DFT results

Within DFT (r2SCAN), VMnCoGa (F-43m, no. 216) is found to have an energy of formation of -0.19 eV per atom. MnFe2Rh (F-43m, no. 216) was studied in DFT (r2SCAN), where its volume equals 13.2 Å³ per atom. Within DFT (r2SCAN), Cs7Rb2AuO (Cmcm) (wavelength: 633, thickness: 10) is found to have a redness a* of 12, a yellowness b* of 43, a chroma C* of 45, a share of sunlight that a flat surface absorbs of 59 %, a transmittance of daylight through a film 10 nm thick of 90 % and a width of the hyperbolic range of photon energy of 0.00 eV. Ti6PtPb (F4132, no. 210) was studied in DFT (r2SCAN), where its density equals 8.36 g/cm³, its energy above competing phases equals -30 meV/atom, its cohesive energy equals 5.02 eV/atom and its states at Fermi level equals 0.88 per eV per atom. Cs2PtTe2 (Immm, no. 71) was studied in hybrid DFT (HSE06), where its theoretical least direct gap equals 2.34 eV. Within hybrid DFT (HSE06), Sr2Ga2O5 (Ima2) is found to have a theoretical band gap of 3.46 eV. Within a fit to the RPA's screening (on r2SCAN's bands), Ca4Sb2S (I-42d, no. 122) is found to have an inverse range of the screening of 1.19 Å⁻¹. Be2AlPN4 (Pmn21, no. 31) was studied in hybrid DFT (HSE06), where its volume equals 8.3 Å³ per atom. Within r2SCAN with the coupling to phonons, Nb5BeZn2 (I4/mcm) (spin-orbit: if heavy) is found to have a Sommerfeld coefficient γ in r2SCAN, with any correction for spin-orbit coupling of 25.18 mJ/(mol K²). The (103) surface of Ba6SrBi3F8 (P4mm) was studied in r2SCAN+rVV10, where its surface energy equals 0.57 J/m². PbSnGe2Te4 (R3m) (temperature: 600, bands: hse06, carriers: electrons, doping: 19) was studied in phonons at Γ and the response to a field (r2SCAN+rVV10), where its static permittivity, as AMSET was given it equals 194.6 and its polar phonon's effective energy equals 17 meV. InGaMoO6 (P321) was studied in DFT (r2SCAN), where its volume equals 11.2 Å³ per atom. Within DFT (PBEsol), RhPdAl2(111) (Fm-3m, no. 225) is found to have a work function of 4.60 eV. Within r2SCAN+rVV10, CdZnSb4 (P21/c, no. 14) is found to have a shear modulus of 20 GPa and a Young's modulus of 51 GPa. Cu3GeS4 (I-42m, no. 121) was studied in r2SCAN+rVV10, where its net moment equals 0.00 μB per atom. Within r2SCAN with the coupling to phonons, MgAl3 (Pm-3m) is found to have a Sommerfeld coefficient γ in r2SCAN, with any correction for spin-orbit coupling of 4.48 mJ/(mol K²). Within DFT (r2SCAN), KLuMo2O8 (Pbcn, no. 60) is found to have an energy of formation of -2.62 eV per atom. Sc7B8O3 (R-3m, no. 166) was studied in DFT (r2SCAN), where its shear modulus equals 173 GPa and its Young's modulus equals 400 GPa. Within DFT (r2SCAN), double perovskite Ca2AlTaO6 is found to have a bulk modulus of 192 GPa. Within DFT (r2SCAN), Ti2MoC2N (P21/m) is found to have a volume of 10.0 Å³ per atom. In the lab, Ti2O3 (R-3c) shows a formation enthalpy of -1520.9 kJ/mol, or -3.1526 eV/atom (β, 298 K). Within DFT (PBEsol), corundum-type Ti2O3 (R-3c, no. 167) is found to have an energy of formation of -3.00 eV per atom. Within DFT (r2SCAN), Nb2MoSe (P4mm) is found to have a density of 8.05 g/cm³, an energy above competing phases of 77 meV/atom, a cohesive energy of 5.70 eV/atom and a states at Fermi level of 0.68 per eV per atom. Ti3BeB5 (P-62m) was studied in DFT (PBEsol), where its resistivity at 300 K of a square wire 8 nm wide equals 19.9 μΩ cm. In the lab, LaZnAsO (P4/nmm) shows a band gap of 1.5 eV (tetragonal ZrCuSiAs-type, quoted from earlier work). Within hybrid DFT (HSE06), ZrCuSiAs-type LaZnAsO (P4/nmm, no. 129) is found to have a theoretical band gap of 1.35 eV.